Computed values

Calculations on USi3 (Pm-3m) with B3LYP yield a unit-cell parameter a of 4.116 Å. As measured, it has a = 4.04 Å (Cu3Au type).

With PBE0, we obtain for B2 CoZr (No. 221) a unit-cell parameter a of 3.243 Å. In experiments on it, a = 3.196 Å (X-ray diffraction).